We ran PET-OMat-S+D3(BJ) (machine-learned potential) on InGaP$_2$ (space group Pmc2$_1$, #26) and found that its volume is 23 Å³ per atom.
When 2H-GaS is calculated with MACE-MPA-0+D3(BJ) (machine-learned potential) (remark: without LO-TO splitting), the highest-frequency Γ mode without LO–TO splitting is 356 cm^-1. When it is measured, the highest zone-centre phonon is 359 cm⁻¹ (layered hexagonal, Raman spectroscopy).
When PdNiAg$_2$ (space group Pmmm, #47) (-0.8% biaxial strain in the (010) plane) is calculated with DFT (PBE), the largest local spin magnetic moment μ$_{spin}$ is 0.432 μB, the energy relative to the unstrained structure is 0.703 meV/atom and the ⟨σ$_∥$⟩ (tension positive) is -0.924 GPa.
When Ag$_2$Al$_3$ (space group P$\bar{3}$m1, #164) is calculated with PBE+D3(BJ), the near-Fermi-level density of states (DOS, window half-width ≈ 0.2 eV) is 0.317 states/eV per atom.
We ran DFT (PBEsol) on MgCd$_2$SeTe$_2$ (space group P3m1, #156) (-0.8% uniaxial strain along [1-100]) and found that its a is 4.451 Å, its unit-cell edge length c is 10.95 Å, its D$_{calc}$ is 5.128 g/cc, its average nearest-neighbor distance ⟨d$_{NN}$⟩ is 2.712 Å, its shortest Se–neighbor distance in the first coordination shell is 2.647 Å and its longest center-to-vertex distance in the Se coordination polyhedron is 2.655 Å.
When ZnSiN$_2$ (space group P3m1, #156) is calculated with DFT (PBEsol), the C13 is 91.19 GPa, the C33 is 396.9 GPa, the C44 is 71.71 GPa, the Poisson's ratio (Hill) is 0.282, the v$_L$ (polycrystal) is 7.976 km/s and the transverse wave speed c$_T$ in a polycrystalline solid is 4.394 km/s.
When InGaAl2S6 (space group Cm) is calculated with MACE-MPA-0 (machine-learned potential) (remark: without LO-TO splitting), the highest-frequency Γ mode without LO–TO splitting is 477 cm^-1.
When W$_3$Mo$_2$Si$_{10}$ (space group C2/m, #12) (+3% uniaxial strain along [010], other dimensions held) is calculated with DFT (PBEsol), the near-Fermi-level density of states (DOS, window half-width ≈ 0.4 eV) is 0.133 states/eV per atom, the energy relative to the unstrained structure is 15.15 meV/atom and the tension-positive uniaxial stress is 11.89 GPa.
We ran DFT (PBE) on CuAu-ordered GaAlAs$_2$ and found that its computed VBM–CBM gap is 1.1 eV.
We ran PBE+D3 on LiC (space group Immm, #71) (+1.2% biaxial strain in the (001) plane) and found that its energy relative to the unstrained structure is 1.209 meV/atom and its ⟨σ$_∥$⟩ (tension positive) is 1.486 GPa.
When TlSbHf$_2$O$_6$ (space group Amm2, #38) is calculated with mBJ, the electron effective mass m* is 0.43 m_e.
We ran MACE-MPA-0 (machine-learned potential) on VMoSe$_2$ (space group P$\bar{3}$m1, #164) (remark: without LO-TO splitting) and found that its highest-frequency Γ mode without LO–TO splitting is 216 cm^-1.
When Tl6SiGeF14 (space group Cmmm) (-1.2% biaxial strain in the (100) plane) is calculated with DFT (r2SCAN) (remark: doubtful), the hole effective mass m$_h$* harmonically averaged over directions is 1.184 m_e.
When KTiHf2O6 (space group C2/m) is calculated with DFT (PBE), the enthalpy of formation is -2.9 eV atom⁻¹.
When TaSbO5 (space group Cmcm) is calculated with CHGNet 0.3.0 (machine-learned potential) (remark: without LO-TO splitting), the highest-frequency Γ mode without LO–TO splitting is 930 cm^-1.
We ran DFT (PBE) on CTe$_3$O (space group Cm, #8) and found that its near-Fermi-level density of states (DOS, window half-width ≈ 0.2 eV) is 0.313 states/eV per atom.